1. monoclinic InGaAlP$_{3}$ [Cm, #8], (010) surface plane, 8.0 Å thick layer: revPBE+D3(BJ) ionization potential 5.52 eV
2. rhombohedral GaAlP$_{2}$ [R3m, #160], (11$\bar{2}$0) surface plane, 3.9 Å thick layer: DFT-PBE ionization potential 5.82 eV
3. trigonal CaMgTe$_{2}$ [P3m1, #156], (11$\bar{2}$0) surface plane, 9.5 Å thick layer: DFT-HSE06 ionization potential 6.01 eV
4. corundum-type In$_{2}$O$_{3}$, (0001) surface plane, 9.7 Å thick layer: MS2 ionization potential 6.60 eV [expt.: In2O3 (Ia-3): ionisation energy 8.15 eV]
5. orthorhombic Sb$_{2}$Se$_{3}$ [Pnma, #62], two-dimensional structure, 2L: DFT (LDA) ionization potential 5.12 eV [expt.: Sb2Se3 (orthorhombic, Pbnm setting, Pnma): ionisation energy 5.13 eV ((100) face, XPS valence band edge and secondary electron cut-off)]
6. tetragonal Ag$_{4}$TiS$_{4}$ [I$\bar{4}$2m, #121], (100) surface plane, 8.8 Å thick layer: DFT-PBEsol ionization potential 5.32 eV
7. hexagonal In$_{2}$TeSe [P6$_{3}$mc, #186], two-dimensional structure, 2L: DFT-HSE06 (remark: doubtful) ionization potential 5.51 eV
8. hexagonal BP [P6$_{3}$/mmc, #194], two-dimensional structure, 3L: DFT (LDA) ionization potential 5.34 eV
9. tetragonal LaSbOSe$_{2}$ [P4/nmm, #129], (100) surface plane, 8.1 Å thick layer: DFT-PBE ionization potential 5.02 eV
10. layered α-LiAlO$_{2}$, (11$\bar{2}$0) surface plane, 5.6 Å thick layer: HSE06@PBE ionization potential 7.23 eV
11. rhombohedral Ga$_{3}$Al$_{2}$P$_{4}$As [R3m, #160], (11$\bar{2}$0) surface plane, 7.9 Å thick layer: DFT-HSE06 ionization potential 5.91 eV
12. trigonal LaYO$_{3}$ [P3m1, #156], (11$\bar{2}$0) surface plane, 3.8 Å thick layer: DFT-PBE ionization potential 4.37 eV
13. gamma-GaSe [R3m], sheet, 1 layer: HSE06@PBE ionization potential 6.32 eV [expt.: GaSe (phase not stated): ionisation energy 5.4 eV]
14. NaBiS2, (11-20) film, about 8 Å thick ({110} on the underlying cubic axes), with Y for the outermost Bi: DFT-HSE06 ionization potential 5.50 eV
15. ZrSiC2 [P63mc], (11-20) surface, 6.6 Å film: DFT-PBE ionization potential 3.25 eV
16. α-Ga$_{2}$O$_{3}$, (0001) surface plane, 4.5 Å thick layer: DFT-r2SCAN ionization potential 6.31 eV
17. WTiO4 [Imm2], (100) surface, 6.0 Å film: DFT-r2SCAN ionization potential 3.97 eV
18. rock salt PbTe [Fm$\bar{3}$m, #225], (001) surface plane, 9.8 Å thick layer: DFT-PBE ionization potential 4.59 eV [expt.: PbTe (Fm-3m): ionisation energy 5 eV (photoemission threshold)]
19. CaZn$_{2}$Sb$_{2}$, film with its surfaces parallel to the (10$\bar{1}$1) planes, ~14 Å thick, outermost Zn replaced by Mg: vdW-DF-cx ionization potential 3.32 eV
20. monoclinic SnPtSe$_{4}$ [P2$_{1}$/m, #11], two-dimensional structure, 1 layer thick: rev-vdW-DF2 ionization potential 5.76 eV
21. 2H-ZnSe, (10$\bar{1}$0) surface plane, 7.0 Å thick layer: DFT-PBE ionization potential 5.72 eV [expt.: ZnSe (F-43m): ionisation energy 6.76 eV]
22. antifluorite Li$_{2}$O, (111) surface plane, 13.4 Å thick layer: DFT-r2SCAN ionization potential 4.14 eV
23. MoW$_{2}$S$_{6}$, two-dimensional structure: DFT-PBEsol ionization potential 5.82 eV
24. rock salt BaTe [Fm$\bar{3}$m, #225], (110) surface plane, 9.8 Å thick layer: DFT-PBE ionization potential 3.79 eV [expt.: BaTe (cubic, Fm-3m): ionisation energy 4.8 eV (298 K, photoelectric threshold)]
25. trigonal MgZnO$_{2}$ [P3m1, #156], (11$\bar{2}$0) surface plane, 8.2 Å thick layer: revPBE ionization potential 5.58 eV
26. rhombohedral KO$_{3}$Br [R3m, #160], (11$\bar{2}$0) surface plane, 14.8 Å thick layer: r2SCAN+D3(BJ)-ATM ionization potential 6.72 eV
27. alpha-cristobalite GeO$_{2}$, (001) surface plane, 10.8 Å thick layer: HSE06@PBE ionization potential 9.40 eV
28. trigonal In$_{3}$P$_{2}$As [P3m1, #156], (11$\bar{2}$0) surface plane, 6.3 Å thick layer: DFT-PBE ionization potential 5.01 eV
29. ZrSn2S6, sheet: HSE06@PBE ionization potential 7.51 eV
30. rhombohedral ScSbSeTe$_{2}$ [R3m, #160], two-dimensional structure, 2L: DFT (LDA) (remark: doubtful) ionization potential 5.88 eV
31. wurtzite MgTe [P63mc], (11-20) surface, 11.4 Å film: DFT (LDA) ionization potential 6.16 eV
32. W3S5Te [Cm], sheet, 1 layer: PBE+D3(BJ) (remark: doubtful) ionization potential 5.02 eV